Compound & Symmetry & Case & Theory & Remark & Result & measured \\
\hline
1T-HfSe2 & P-3m1 & +1.6% biaxial strain in the (0001) plane, other dimensions held & PBE+D3(BJ) & - & energy relative to the unstrained cell 5.280 meV/atom; mean in-plane stress, positive in tension 2.175 GPa & - \\
GST124 & #160 & - & DFT (PBEsol) & doubtful: it includes the strain energy of another functional's geometry & energy relative to the R-3m structure -93.87 meV/atom & - \\
sinoite (disilicon dinitride oxide) & - & - & DFT (PBE) & - & calculated band gap 4.88 eV & - \\
elpasolite dipotassium sodium hexafluoroaluminate & - & (111) plane strained biaxially by +2%, remaining dimensions unchanged & PBE+D3(BJ) & - & calculated band gap 6.90 eV & - \\
NbMo$_3$ & #65 & ε_[010] = -2%, uniaxial & DFT (PBEsol) & - & volume 15.7 Å³ per atom & - \\
RuIrGeSi & #99 & - & SevenNet-l3i5 (machine-learned potential) & - & energy of formation -0.35 eV per atom & - \\
ordered Mg$_{0.5}$Cd$_{0.5}$Se & #160 & - & DFT-LDA & - & calculated smallest direct gap 1.332 eV & - \\
LuTaO4 & Cmmm & - & DFT (PBE) & doubtful & mean electron mass 0.92 electron masses & - \\
CaCd$_2$ZnO$_4$ & #6 & - & DFT (PBE) & - & energy of formation -1.54 eV per atom & - \\
cubic barium stannate & - & ε_[111] = -1%, uniaxial & CHGNet 0.3.0 (machine-learned potential) & - & volume 14.6 Å³ per atom & unstrained BaSnO3 (Pm-3m): volume 13.87 Å³/atom (diffraction) \\
TaMo & #221 & - & MS2 & - & energy of formation -0.19 eV per atom & - \\
Hf3Zr4N7 & Immm & - & vdW-DF2 & doubtful: it includes the strain energy of another functional's geometry & energy of formation -1.86 eV per atom & - \\
ordered Ge$_{0.75}$Si$_{0.25}$ & #115 & (100) biaxial strain, ε = -2% & DFT (PBEsol) & - & lowest optical phonon at the zone centre (negative if imaginary) 73.03 cm⁻¹ & - \\
In$_2$GaAl$_3$P$_6$ & #8 & - & DFT-LDA & - & calculated band gap 1.46 eV & - \\
CdZn$_4$SSe$_4$ & #160 & ε_[0001] = +1.5%, uniaxial & r2SCAN meta-GGA & - & calculated band gap 1.15 eV & - \\
Pd$_2$CuAl & #187 & under 4 GPa & PET-MAD-S 1.6 (machine-learned potential) & - & volume 13.7 Å³ per atom & - \\
HfNb2MoN4 & P2/m & +3% biaxial strain in the (001) plane, other dimensions held & optB88-vdW & - & density of states within about 0.2 eV of the Fermi level 0.327 states/eV per atom & - \\
PtSeTe & #156 & - & PET-OMAD-S (machine-learned potential) & doubtful: it includes the strain energy of another functional's geometry & energy of formation -0.38 eV per atom & - \\
In$_4$AlGaAs$_6$ & #21 & - & DFT (PBE) & - & lattice constant a 6.021 Å; lattice constant b 18.15 Å; lattice constant c 6.022 Å; density 5.074 g/cm³; mean distance to the nearest neighbour 2.587 Å & - \\
Al4HfZrC5 & R3m & +1.5% uniaxial strain along [11-20] & DFT (PBE) & - & lattice constant c 40.96 Å; density 5.448 g/cm³; mean distance to the nearest neighbour 2.090 Å; shortest distance from C to its first shell of neighbours 1.948 Å; longest distance from C to its first shell of neighbours 2.398 Å; mean transverse strain -0.324 % & - \\
cadmium diarsenide & #98 & (001) biaxial strain, ε = +2% & CHGNet 0.3.0 (machine-learned potential) & - & volume 26.6 Å³ per atom & - \\
SnWO5 & Amm2 & - & DFT (PBE) & - & volume 14.4 Å³ per atom & - \\
YScTi2O7 & C2 & -2% uniaxial strain along [100] & SevenNet-l3i5 (machine-learned potential) & - & energy relative to the unstrained cell 2.219 meV/atom; uniaxial stress, positive in tension -2.529 GPa & - \\
gray selenium & - & - & DFT (PBE) & - & bulk modulus 10 GPa & bulk modulus 7.9 GPa (298 K, isothermal, crystalline) \\
ordered PtGe$_{0.5}$Si$_{0.5}$ & #123 & under 8 GPa & PET-OMat-S (machine-learned potential) & - & volume 14.9 Å³ per atom & - \\
ordered K$_{0.5}$Na$_{0.5}$Cl & #164 & (0001) plane strained biaxially by +1.5%, remaining dimensions unchanged & TASK & - & mean electron mass 0.49 electron masses & - \\
PbGeSi$_4$N$_8$ & #6 & - & r2SCAN meta-GGA & - & volume 11.8 Å³ per atom & - \\
SnPbSi$_2$O$_8$ & #6 & at the lattice parameters of SnGeSi$_2$O$_8$ & TPSS & - & hole mass (harmonic mean over directions) 2.138 m_e & - \\
ScIn$_2$GaO$_6$ & #146 & (0001) biaxial strain, ε = +1.5% & DFT (PBEsol) & - & energy relative to the unstrained cell 5.642 meV/atom; mean in-plane stress, positive in tension 5.077 GPa & - \\
β-lutetium pyrosilicate & - & - & DFT (PBEsol) & - & mean electron mass 0.45 electron masses & - \\
Ge$_2$SnN$_4$ & #6 & - & DFT (PBEsol) & - & mean distance from the Sn site to its 4 nearest neighbours 2.007 Å & - \\
GeHf2N4 & R3m & - & DFT-LDA & - & energy of formation -1.27 eV per atom & - \\